DFT results

As measured, TiO2 (rutile, P42/mnm) has a highest zone-centre phonon of 826 cm⁻¹ (B2g, highest Raman-active mode).
Task: estimate the DFT-r2SCAN result for titanium(IV) oxide (TiO2) (No. 14) (remark: without LO-TO splitting).
Answer: highest zone-center phonon 822 cm⁻¹

Task: estimate the DFT-r2SCAN result for Na1 P1 Zn1 (No. 129) (remark: without LO-TO splitting).
Answer: highest zone-center phonon 300 cm⁻¹

Task: estimate the DFT-r2SCAN result for Mg1 N3 Sr1 Ta1 (No. 9) (remark: without LO-TO splitting).
Answer: highest zone-center phonon 878 cm⁻¹

Task: estimate the DFT-r2SCAN result for half-Heusler ScPdSb (No. 216) (remark: without LO-TO splitting).
Answer: highest zone-center phonon 213 cm⁻¹

Experimentally, BiB3O6 (C2) has a highest zone-centre phonon of 1484 cm⁻¹ (single crystal, 300 K, polarized infrared reflectivity).
Task: estimate the r²SCAN+rVV10 result for BIBO (BiB3O6) (No. 5) (remark: without LO-TO splitting).
Answer: highest zone-center phonon 1374 cm⁻¹

Task: estimate the r²SCAN+rVV10 result for Au3 K3 Sb2 (No. 166) (remark: without LO-TO splitting).
Answer: highest zone-center phonon 191 cm⁻¹

Q: What does DFT-r2SCAN give for strontium thiocyanate (Sr(SCN)2) (No. 15) (remark: without LO-TO splitting)?
A: The highest zone-center phonon is 2098 cm⁻¹.

Task: estimate the r²SCAN+rVV10 result for Ge2 In1 Li1 Se4 (No. 12) (remark: without LO-TO splitting).
Answer: highest zone-center phonon 232 cm⁻¹

Q: What does DFT-r2SCAN give for Cs2 F6 Ga1 Li1 (No. 160) (remark: without LO-TO splitting)?
A: The highest zone-center phonon is 514 cm⁻¹.

Q: What does r²SCAN+rVV10 give for As2 Rb2 Si1 (No. 72) (remark: without LO-TO splitting)?
A: The highest zone-center phonon is 415 cm⁻¹.

Q: What does DFT-r2SCAN give for NaHfF5 (Cmcm) (remark: without LO-TO splitting)?
A: The highest zone-center phonon is 609 cm⁻¹.

Q: What does r²SCAN+rVV10 give for Bi2 Pb1 Se2 Te2 (No. 166) (remark: without LO-TO splitting)?
A: The highest zone-center phonon is 160 cm⁻¹.